Calculated properties

PET-OMat-S (machine-learned potential) predicts that Ta7TiC8 (tantalum titanium carbide) [Pmmm, orthorhombic] ((001) plane strained biaxially by +1.6%, remaining dimensions unchanged) has a strain energy of 12.37 meV per atom and a direction-averaged in-plane stress σ_ip (positive for tension) of 10.69 GPa.
DFT (LDA) gives NiZnNI [R3m, rhombohedral] a near-Fermi-level density of states (DOS, window half-width ≈ 0.2 eV) of 0.539 states/eV per atom, an average electron speed at the Fermi level of 2.642 10⁵ m/s, a spin polarization near the Fermi level of -29.97 % and a maximum local spin moment of 0.994 Bohr magnetons.
PBE+U predicts that BaEu2MoO6 [Fm-3m] has a theoretical k-mesh bandgap (can be wider than the actual bandgap, values under 0.1 eV given as 0) of 2.00 eV.
DFT-PBE predicts that Sc2InBN4 [P3m1, trigonal] (remark: without LO-TO splitting) has a highest-frequency Γ mode without LO–TO splitting of 1195 cm-1.
MACE-MPA-0 (machine-learned potential) gives GeSe [Fm-3m, cubic] (in the unit cell of SnSe) a K_0 of 24 GPa. Measurements on unstrained GeSe (Pnma) find a bulk modulus of 37.9 GPa.
PBE+D3(BJ) predicts that LiICl2 [R-3m, rhombohedral] (at 3 gigapascals) has a lattice parameter a of 6.101 Å, a c-axis lattice parameter of 9.568 Å, a calculated density of 3.307 g/cm³, a ⟨d_NN⟩ of 2.327 Å, a minimum first-shell distance around Li of 2.262 Å and a longest Li bond length in the first coordination shell of 2.262 Å.
RPBE predicts that Fe2NCl [P3m1, trigonal] (in the unit cell of Co2NCl) has a total magnetic moment per atom of 1.25 μB/atom.
DFT-PBEsol predicts that a 2D slab of HfTaSe2Te2 (in the unit cell of HfVSe2Te2) has a near-Fermi-level density of states (DOS, window half-width ≈ 0.2 eV) of 0.463 states/eV per atom.
DFT (r2SCAN) gives CoH (cobalt hydride) [Fm-3m, cubic] (remark: without LO-TO splitting) a highest-frequency Γ mode without LO–TO splitting of 677 cm-1.
DFT (r2SCAN) predicts that Sr2CrMoO6 (strontium chromium molybdenum oxide) [Fm-3m, cubic] has an E_form of -2.78 eV atom⁻¹.
HSEsol gives CsCuCl3 (cesium copper chloride) [P63/mmc, hexagonal] a maximum local spin moment of 0.536 Bohr magnetons. Experiment gives CsCuCl3 (hexagonal, P6122) an ordered moment of 0.58 μB (for Cu, 4.2 K).
HSEsol gives Pb2LaIrO6 (lead lanthanum iridium oxide) [R-3, rhombohedral] a total magnetic moment per atom of 0.20 μB/atom.
PET-OMAD-S (machine-learned potential) predicts that Mg2CdSbCl3 [P4/mmm] (remark: without LO-TO splitting) has a highest-frequency Γ mode without LO–TO splitting of 293 cm-1.
HSE06@PBE predicts that monoclinic HfO2 [P21/c, monoclinic] has a theoretical energy gap of 5.90 eV. Experiment gives HfO2 (P21/c) a band gap of 5.8 eV (monoclinic).
optB86b-vdW gives the Th-Au-Al compound ThAu2Al2 [P4/nmm, tetragonal] an E_form of -0.73 eV atom⁻¹.
PBE+SOC gives the Fe-Co compound FeCo [Pm-3m, cubic] (in the unit cell of TiCo) a total magnetic moment per atom of 2.36 μB/atom. Measurements on unstrained FeCo (ordered CsCl type, Pm-3m) find a saturation moment per atom of 2.5 μB (298 K, atomically ordered, approximate value).
DFT (LDA) predicts that IrNiGeSi [Pm, monoclinic] has a near-Fermi-level density of states (DOS, window half-width ≈ 0.2 eV) of 0.356 states/eV per atom.
rigid-ion Morse (force field) predicts that a 2D slab of SnGeO4 (uniaxial strain of -1.6% parallel to the shortest primitive vector) (remark: without LO-TO splitting) has a highest-frequency Γ mode without LO–TO splitting of 800 cm-1.
DFT-PBEsol predicts that Ti4Si3Ge [P2/m, monoclinic] has a minimum first-shell distance around Si of 2.577 Å and a longest Si bond length in the first coordination shell of 2.981 Å.
DFT-PBE gives Sc2LuAl3O9 (scandium lutetium aluminum oxide) [Cmmm, orthorhombic] a directionally averaged hole effective mass (harmonic mean) of 0.728 m₀.
DFT-PBE gives Sn2S3Te [R-3m, rhombohedral] (remark: doubtful: the gap is so narrow that the bands may be crossed or inverted) a theoretical minimum direct band gap of 0.079 eV.
BLYP predicts that Ti5NiSnGe [Amm2] (remark: doubtful: it includes the strain energy of another functional's geometry) has an E_form of -0.21 eV atom⁻¹.
DFT-PBE gives BN [F-43m] (+3% biaxial strain in the (111) plane, other dimensions held) a static dielectric constant of 7.3. In experiments on unstrained BN (zincblende, F-43m), the static permittivity is 7.1.
SevenNet-l3i5 (machine-learned potential) predicts that C15 CaAl2 has a K_0 of 58 GPa. In the lab, it shows a bulk modulus of 47 GPa.
DFT-PBEsol predicts that delafossite CuAlO2 [R-3m, rhombohedral] ((0001)-plane biaxial strain: +0.8%) has a lowest zone-center optical phonon frequency (negative if imaginary) of 152.5 cm-1, a ⟨ε_∞⟩ of 5.599, a directionally averaged long-wavelength refractive index of 2.366 and a double refraction (n_e − n_o) of -0.340. In the lab, unstrained CuAlO2 (R-3m) shows an electronic permittivity of 3.6 (single crystal, along c, refractive index from interference fringes).
DFT-PBE gives a 2D slab of Sn3PbS2Se2 (remark: doubtful) an ionization energy of 4.29 eV.
DFT-PBEsol gives GaAlN2 (gallium aluminum nitride) [P3m1, trigonal] a lowest zone-center optical phonon frequency (negative if imaginary) of 84.59 cm-1, a ⟨ε_∞⟩ of 5.177, a directionally averaged long-wavelength refractive index of 2.275 and a double refraction (n_e − n_o) of 0.037. Experiment gives Al0.5Ga0.5N (alloy, P63mc) an electronic permittivity of 4.4 (film, in the basal plane, infrared ellipsometry).
HSEsol gives Lu2GaAlO6 (lutetium gallium aluminum oxide) [R3, rhombohedral] (in the unit cell of In2GaAlO6) a theoretical minimum direct band gap of 5.941 eV.
MACE-MPA-0 (machine-learned potential) gives a 2D slab of LuNbSe6 (lutetium niobium selenide) (remark: doubtful) an E_form of -0.86 eV atom⁻¹.
DFT-PBE predicts that the Fe-Zn compound FeZn13 [C2/m, monoclinic] ((001)-plane biaxial strain: -2%) has a volume per atom of 14.3 A^3/atom. When unstrained FeZn13 (C2/m) is measured, the volume is 14.66 Å³/atom (293 K, diffraction).
DFT-PBE gives TiNb2TaO8 [Pm] (+3.6% biaxial strain in the (010) plane) a volume per atom of 12.3 A^3/atom.
DFT (LDA) gives Co2PtNiGe8 (cobalt platinum nickel germanide) [C2/m, monoclinic] a near-Fermi-level density of states (DOS, window half-width ≈ 0.4 eV) of 0.343 states/eV per atom.